Simulation summary

Formula	Symmetry	Case	Method	Remark	Result	measured
MnRuZn4	P4/mmm	-	GGA-PBEsol	without LO-TO splitting	highest optical phonon frequency at Γ 250 1/cm	-
Pt3Pd3Ge2Si	Amm2	-	MACE-MPA-0 (machine-learned potential)	-	formation energy per atom -0.5 eV per atom	-
CdPtSn	F-43m	-	MS-PBEl	-	calculated bandgap energy 0.0 eV	-
RuCo2Ga3	P4/mmm	-	GGA-PBEsol	-	formation energy per atom -0.3 eV per atom	-
MgHg2Te3	I-4m2	on the lattice of CdHg2Te3	HSE	-	calculated bandgap energy 0.8 eV	-
SnSi3	Pmmn	(010) biaxial strain, ε∥ = -2.25%, ε⊥ = 0	HSE	-	calculated min. direct gap 0.721 eV; strain energy per atom 15.26 meV/atom; avg. in-plane stress (+ = tension) -4.870 GPa	-
MgAl2GeO6	R3	-	rigid-ion Morse (force field)	-	Voigt–Reuss–Hill shear modulus 110.1 GPa; Young's modulus (Voigt–Reuss–Hill average) 284.8 GPa; elastic stiffness constant C11 413.6 GPa; elastic stiffness constant C12 169.3 GPa; elastic stiffness constant C13 120.7 GPa; elastic stiffness constant C33 415.7 GPa	-
ZnO (zinc oxide)	-	-	r²SCAN	without LO-TO splitting	highest optical phonon frequency at Γ 544 1/cm	highest zone-centre phonon 551.7 cm⁻¹ (single crystal, 10 K, inelastic neutron scattering)
Pb2TeI2	R-3m	-	r2SCAN+rVV10	-	volume per atom 39 Å^3/atom	-
La2AuCu	Fm-3m	-	BEEF-vdW	-	calculated bandgap energy 0.0 eV	-
MgCdGe2As4	I-4	at p = 2 GPa	DD-r2SCANH	-	calculated bandgap energy 1.3 eV	-
CaGa3Al	I4mm	at p = 2 GPa	TASK	-	calculated bandgap energy 0.0 eV	-
NbCuNi6	Cmmm	at 2 GPa	GGA-PBEsol	-	DOS within ~0.2 eV of EF 1.069 states/eV per atom	-
CrNi4	I4/m	-	HSE	-	DOS within ~0.4 eV of EF 0.650 states/eV per atom	-
LuAl2Si2	P-3m1	(0001) biaxial strain, ε∥ = +1.6%, ε⊥ = 0	PET-OMat-S (machine-learned potential)	without LO-TO splitting	highest optical phonon frequency at Γ 348 1/cm	-
TaW4	R-3m	biaxial ε∥ = +2%, (11-20) plane	LDA	-	volume per atom 16 Å^3/atom	-